HSE predicts that monoclinic YSeO₃F in P2₁/c, monoclinic has a calculated E_g (direct) of 6.084 eV. GGA-PBEsol predicts that a (0001)-oriented trigonal Na₃ScBr₆ surface in P-31c, trigonal (t_film = 12.9 Å) has a calculated E_g (direct) of 3.534 eV. GW (G₀W₀@r2SCAN) gives a (100)-oriented orthorhombic GaAl₂PSb₂ surface in Imm2, orthorhombic (t_film = 4.2 Å) a calculated E_g (direct) of 3.203 eV. rVV10 predicts that a sheet of Mo2Se3Te in C2/m (1 layer) has a calculated E_g (direct) of 1.276 eV. Measurements on Mo2Se3Te (alloy, P63/mmc) find an optical gap of 1.42 eV (1 layer, photoluminescence peak). HSE gives a (100)-oriented monoclinic Na₄GaI₅ surface in C2/m, monoclinic (t_film = 13.1 Å) a calculated E_g (direct) of 3.672 eV. LDA predicts that a sheet of Hf2Sn3S9Se in Cm (1 layer) has a calculated E_g (direct) of 1.174 eV. LDA predicts that a (100)-oriented monoclinic ordered Cd₀.₆Hg₀.₄S₀.₆Se₀.₄ surface in C2, monoclinic (t_film = 4.7 Å) has a calculated E_g (direct) of 2.171 eV. GGA-PBEsol predicts that a (010)-oriented orthorhombic SrPb₄Se₅ surface in Immm, orthorhombic (t_film = 9.2 Å) has a calculated E_g (direct) of 1.010 eV. HISS gives a (010)-oriented rhombohedral CsPbAs surface in R3m, rhombohedral (t_film = 6.5 Å) a calculated E_g (direct) of 0.906 eV. r²SCAN predicts that a (11-20)-oriented trigonal TaWN₂ surface in P3m1, trigonal (t_film = 7.5 Å) (remark: doubtful: the gap is so narrow that the bands may be crossed or inverted) has a calculated E_g (direct) of 0.075 eV. GGA-PBEsol predicts that a (010)-oriented monoclinic ScVO₄ surface in P2/c, monoclinic (t_film = 10.4 Å) has a calculated E_g (direct) of 2.230 eV. Experimentally, bulk ScVO4 (I41/amd) has an optical gap of 3.49 eV (77 K, lowest band of the luminescence excitation spectrum). r2SCAN+SOC predicts that a (110)-oriented monoclinic Ba₄Bi₂S surface in C2/m, monoclinic (t_film = 8.9 Å) has a calculated E_g (direct) of 0.762 eV.